First-principles data

## Ti₂SiO₆ (space group No. 2)
r2SCAN+rVV10 results
energy of formation: -3.23 eV/atom

## Li₅Cu₃Mn₄O₁₂ (space group No. 12)
r2SCAN+U results
net moment: 0.00 μB/atom

## Sr₂Hf₃S₈ (space group No. 12)
HSE06 results
computed least direct gap: 2.69 eV

## SrP (space group No. 189)
r2SCAN+rVV10 results
net moment: 0.00 μB/atom

## Mn₂W₂O₉ (space group No. 15)
r2SCAN results
shear modulus: 60 GPa
Young's modulus: 146 GPa

## K₃BSe₃ (001) (space group No. 11)
r2SCAN+rVV10 results
surface energy: 0.26 J/m2

## Pt₄Ge (space group No. 139)
PBEsol results
volume: 15.9 Å³/atom

## orthorhombic-II ZrO₂
r2SCAN results
highest zone-centre line's slope with pressure: 2.96 cm⁻¹ per GPa
highest zone-centre line's Grüneisen parameter: 1.01
highest Raman-active line's slope with pressure: 4.36 cm⁻¹ per GPa
least Grüneisen parameter of a zone-centre line above 50 cm⁻¹: 0.58
bulk modulus under hydrostatic pressure: 236 GPa
highest vibration at Γ, without the longitudinal shift: 691 cm⁻¹
experiment: ZrO2 (monoclinic, P21/c): highest zone-centre phonon 753 cm⁻¹ (powder, Raman spectroscopy)

## ZnGaSi2P4 (space group P1)
r2SCAN+rVV10 results
computed band gap: 0.13 eV

## Ti₂AsF (space group No. 100)
r2SCAN+rVV10 results
remark: the magnetic order is undecided
largest atomic moment: 0.68 μB
magnetisation: 0.09 T
size of the spin polarisation at Fermi level: 21 %
lead of parallel spins over the best other order: 2 meV per magnetic atom

## PrH₃ (space group No. 12)
r2SCAN results
remark: 4f levels left out
computed least direct gap: 1.46 eV

## Ta₃Te₅ (space group No. 12)
r2SCAN+rVV10 results
density: 9.20 g/cm³
energy above competing phases: 11 meV/atom
cohesive energy: 5.10 eV/atom
states at Fermi level: 0.30 per eV per atom

## Ca3Cu8O11 (space group Ama2)
r2SCAN+U+rVV10 results
net moment: 0.00 μB/atom

## NaAgSe (space group No. 129)
r2SCAN results
relative energy of the half-Heusler form: 56 meV per atom

## Zn₂MnSnO₆ (space group No. 7)
r2SCAN+U+rVV10 results
volume: 10.8 Å³/atom

## YZr2NbO8 (space group I-42m)
r2SCAN results
energy of formation: -3.57 eV/atom

## Ag₂(NO₃)F (303̄1) (space group No. 187)
r2SCAN results
remark: perhaps lowered by a distortion
surface energy: 0.08 J/m2

## Zr₄B₃₃ (space group No. 164), treated as non-magnetic
r2SCAN results
energy of formation: -0.29 eV/atom

## Ti₄Mn₄N (space group No. 123)
r2SCAN+DMFT at 600 K with a fixed double counting, paramagnetic results
paramagnet's gap by DMFT: 0.0 eV
largest instantaneous local moment along one axis by DMFT: 2.13 μB
paramagnet's largest lasting local moment along one axis by DMFT: 0.61 μB

## Li(CF4)3(PF6) (space group P-1)
r2SCAN+rVV10 results
energy of formation: -2.34 eV/atom

## BaCdAlF₇ (space group No. 64)
r2SCAN results
volume: 13.3 Å³/atom

## ScGeNbO₆ (space group No. 2)
r2SCAN results
net moment: 0.00 μB/atom

## Mn2AlSn3Si3 (space group I4mm)
r2SCAN results
density: 6.02 g/cm³
energy above competing phases: 141 meV/atom
cohesive energy: 3.80 eV/atom
states at Fermi level: 0.37 per eV per atom

## TiCO₃ (space group No. 167)
r2SCAN+U+rVV10 results
energy of formation: -2.04 eV/atom